DFT results

HSE06 hybrid DFT predicts that RaSrCaFeS6 (F-43m) (remark: doubtful: it includes the strain energy of another functional's geometry) has an E$_{form}$ of -1.11 eV per atom.
PBEsol+DMFT gives orthorhombic Rh$_3$Co$_4$Ni (Pmm2) a highest long-lived on-site d-electron moment in the paramagnetic (PM) phase of 1.034 μB, an instantaneous d-shell moment (maximum over sites) of 1.722 μB and a quasiparticle mass enhancement 1/Z of 2.243.
HSE06 hybrid DFT gives MgMnRh2 (R-3m) a magnetization M of 0.00 μ_B/atom.
ωB97X predicts that rhombohedral RbNa$_2$Au$_3$BiAs (R3m) has a calculated energy gap of 4.42 eV.
PET-OMAD-S (machine-learned potential) predicts that monoclinic Nb$_3$VAu$_2$ (C2/m) has a compression modulus of 175 GPa.
HSE06 hybrid DFT predicts that monoclinic Li$_2$NiBr$_5$ (Cm) (biaxial ε$_∥$ = -0.8%, (010) plane) has a calculated energy gap of 1.01 eV.
r2SCAN meta-GGA predicts that tetragonal Ti$_5$Cu$_4$Al (P4/mmm) (in the unit cell of Ti$_5$Ru$_4$Al) has an average nearest-neighbour interatomic distance of 2.658 Å and a mean bond length between the Cu site and its 8 nearest neighbours of 2.647 Å.
DFT (PBEsol) predicts that double perovskite NaBa$_2$O$_6$I has a lowest Γ-point phonon frequency excluding acoustic modes (imaginary reported as negative) of 21.47 cm-1, a mean clamped-ion dielectric constant of 3.680, a zero-frequency electronic refractive index (directional average) of 1.918 and a birefringence (n$_e$ − n$_o$) of 0.000.
DFT (PBEsol) gives L12 Fe$_3$Ga (Pm-3m) an atomic volume of 11.6 Å³ per atom. In experiments on it, the volume is 12.45 Å³/atom (diffraction).
r2SCAN meta-GGA predicts that orthorhombic Ta$_3$VCo$_2$ (Fmm2) (uniaxial strain ∥ [001]: +0.5%) has a lattice parameter a of 4.900 Å, a b lattice parameter of 8.441 Å, a lattice parameter c of 8.499 Å, a mass density of 13.45 g/cm^3, an average nearest-neighbour interatomic distance of 2.520 Å and a smallest first-neighbour distance of cobalt of 2.450 Å.
r²SCAN-L gives trigonal Co$_2$AuCu$_2$In (P3m1) (P = 8 GPa) a density of states within about 0.2 eV of the Fermi energy of 0.721 states/eV per atom, a spin polarization P close to the Fermi level of -50.03 % and a maximum atom-resolved spin moment of 1.189 μB.
DFT (PBEsol) gives orthorhombic IrCo$_5$Ag$_2$ (Amm2) (uniaxial strain ∥ [001]: +0.5%) a largest Co–ligand distance in the first coordination shell of 2.708 Å and a mean transverse strain ε$_{trans}$ of -0.196 %.